Simulation summary

| Formula | Space group | Case | Method | Remark | Result | experimental value |
|---|---|---|---|---|---|---|
| Sb2O3 | Fd-3m | - | BEEF-vdW | - | formation energy from the elements -1.3 eV/atom | formation enthalpy -336.8 kcal/mol for Sb4O6 (senarmontite, cubic) |
| CsGdZnTe3 | Cmcm | - | r2SCAN | - | formation energy from the elements -1.3 eV/atom | - |
| pyrite-type NiS2 | Pa-3 | - | revPBE+D3 | D3 may have made this false | unit-cell parameter a 5.528 angstrom | a = 5.688 Å (powder) |
| Ba3NiTa2O9 | P-3m1 | - | r2SCAN | - | spin moment of nickel 1.69 μB | - |
| geikielite (MgTiO3) | - | - | r2SCAN, at 300 K with vibrations | - | cell volume per atom 10 Å^3/atom | volume 10.25 Å³/atom (diffraction) |
| inverse spinel MgIn2S4 | Imma | - | r2SCANh | - | aggregate shear modulus 30.2 GPa; polycrystalline Young's modulus E 80.2 GPa; Poisson coefficient ν in the isotropic approximation 0.327 | - |
| YbPO4 | I41/amd | - | r2SCAN0 | - | calculated minimum direct band gap 6.66 eV | - |
| α-quartz-type GaAsO4 | - | - | r2SCAN0, Reuss's bound, as under hydrostatic pressure | - | B0 35 GPa | - |
| pyrite-type RuS2 | - | - | OFR2 | - | formation energy from the elements -0.7 eV/atom | formation enthalpy -47 kcal/mol (298 K) |
| Ba2CuTeO6 | C2/m | - | PBEsol | without LO-TO splitting | ω_max(Γ) 654 cm⁻¹ | - |
| CsCl-type TmCd | Pm-3m | - | r2SCAN | - | single-crystal elastic constant C33 89.3 GPa; single-crystal elastic constant C44 52.1 GPa; single-crystal elastic constant C66 52.1 GPa | - |
| spinel CdFe2O4 | Fd-3m | - | RPBE | - | unit-cell parameter a 8.879 angstrom | a = 8.748 Å (spinel) |
| PbF2 | Fm-3m | - | r2SCAN+D4 | - | ωTO(Γ) 96.9 cm⁻¹ | zone-centre TO phonon 102 cm⁻¹ (fluorite, 298 K) |
| BaSn5 | P6/mmm | - | HSE06+D3 | - | cell volume per atom 28 Å^3/atom | - |
| Ba3Er2P4S16 | Pbcn | - | SCAN | - | formation energy from the elements -1.4 eV/atom | - |
| Tb4GaSbS9 | Aea2 | - | vdW-DF2 | - | formation energy from the elements -1.7 eV/atom | - |
| BaMn2P2 | I4/mmm | - | HSE06+D3 | - | unit-cell parameter a 4.031 angstrom; lattice constant c 12.881 angstrom | a = 4.037, c = 13.061 Å |
| Tl4CdI6 | P4/mnc | geometry optimized at the r²SCAN+rVV10 level | an optimally tuned hybrid with spin-orbit coupling | - | calculated minimum direct band gap 2.75 eV | band gap 2.8 eV (direct) |
| scheelite-type SrMoO4 | I41/a | - | PBE+D3 | the highest polar mode's | ωTO(Γ) 793 cm⁻¹ | - |
| antifluorite Na2O | - | - | revPBE+D3 | - | unit-cell parameter a 5.480 angstrom | a = 5.55 Å (295 K) |
| CsCl-type CsBr | Pm-3m | geometry optimized at the r²SCAN+rVV10 level | HLE17 | - | calculated bandgap energy 6.0 eV | band gap 7.3 eV (CsCl type, mostly low-temperature values) |
| α-MoO3 | - | - | MS2 | - | formation energy from the elements -1.9 eV/atom | formation enthalpy -180 kcal/mol |
| Ba2BiInS5 | Cmc21 | - | r2SCAN0 | - | cell volume per atom 28 Å^3/atom | volume 27.36 Å³/atom (293 K, diffraction) |
| Y3Fe5O12 garnet | - | - | PBE | - | static εr 28 | static permittivity 15.7 (garnet) |
| Na2SrGeS4 | R3c | - | rVV10 | - | unit-cell parameter a 23.657 angstrom; lattice constant c 6.991 angstrom | a = 23.543, c = 6.946 Å (296 K, diffraction) |
| scheelite-type PbMoO4 | - | - | BLYP | - | static εr 51 | static permittivity 40.6 (along c, 297.5 K) |
| tetragonal CsAuI3 perovskite | I4/mmm | - | HSE06+D3 | - | cell volume per atom 39 Å^3/atom | volume 41.49 Å³/atom (297 K, diffraction) |
| La5Si3 | I4/mcm | - | vdW-DF3-opt2 | - | net magnetic moment μ 0.0 μ_B/atom | - |
| rhombohedral Bi2Te3 | - | - | r2SCAN+D3, Reuss's bound, as under hydrostatic pressure | - | B0 27 GPa | bulk modulus 37.4 GPa (at room temperature) |
| CeSi | Pnma | - | PBEsol | - | unit-cell parameter a 8.113 angstrom; lattice parameter b 3.838 angstrom; lattice constant c 5.738 angstrom | a = 8.301, b = 3.966, c = 5.965 Å (295 K, neutron powder diffraction, on the paper's own axes) |
| chalcopyrite AgAlSe2 | - | geometry: r2SCAN | G0W0 from HSE06 | - | calculated bandgap energy 2.8 eV | band gap 2.55 eV |
| EuCdGeSe4 | Ama2 | - | r2SCAN+D4 | - | unit-cell parameter a 10.684 angstrom; lattice parameter b 10.567 angstrom; lattice constant c 6.701 angstrom | a = 10.752, b = 10.627, c = 6.674 Å (293 K, X-ray diffraction, on the paper's own axes) |